Comparing methods with experiment: volume

CsCl-type LaHg (Pm-3m)
- lab: 28.25 Å³/atom (diffraction)
- calculated, LDA: 27.46 Å³/atom
- calculated, PBEsol+D3(BJ): 27.06 Å³/atom
- calculated, revPBE: 29.81 Å³/atom
- calculated, vdW-DF-cx: 28.23 Å³/atom
- calculated, rSCAN: 29.91 Å³/atom
- calculated, CHGNet 0.3.0 (machine-learned potential): 30.2 Å³/atom
- calculated, GGA-PBE: 30.04 Å³/atom
- calculated, GGA-PBEsol: 28.28 Å³/atom

U6Ni (I4/mcm)
- lab: 20.01 Å³/atom (diffraction)
- calculated, GGA-PBE: 19.48 Å³/atom
- calculated, r²SCAN: 19.17 Å³/atom

C3H6N2O4 (P21/c)
- lab: 9.26 Å³/atom (100 K, diffraction)
- calculated, r2SCAN+rVV10: 8.68 Å³/atom

Ba2SnSe3F2 (Pnma)
- lab: 25.42 Å³/atom (diffraction)
- calculated, r2SCAN+rVV10: 25.31 Å³/atom
- calculated, r²SCAN: 25.91 Å³/atom

C6H6AgBF4N4 (Pc)
- lab: 11.36 Å³/atom (298 K, diffraction)
- calculated, r2SCAN+rVV10: 10.41 Å³/atom

Sb(CH3)(N3)2 (P-1)
- lab: 13.17 Å³/atom (173 K, diffraction)
- calculated, r2SCAN+rVV10: 12.47 Å³/atom

C6H18BGaO (P21/c)
- lab: 9.26 Å³/atom (190 K, diffraction)
- calculated, HSE06+D3: 8.574 Å³/atom
- calculated, rVV10: 8.441 Å³/atom
- calculated, PET-OMAD-S+D3(BJ) (machine-learned potential): 8.052 Å³/atom

Sm2Co7B3 (P6/mmm)
- lab: 12.03 Å³/atom (diffraction)
- calculated, r²SCAN: 11.75 Å³/atom
- calculated, GGA-PBE: 11.86 Å³/atom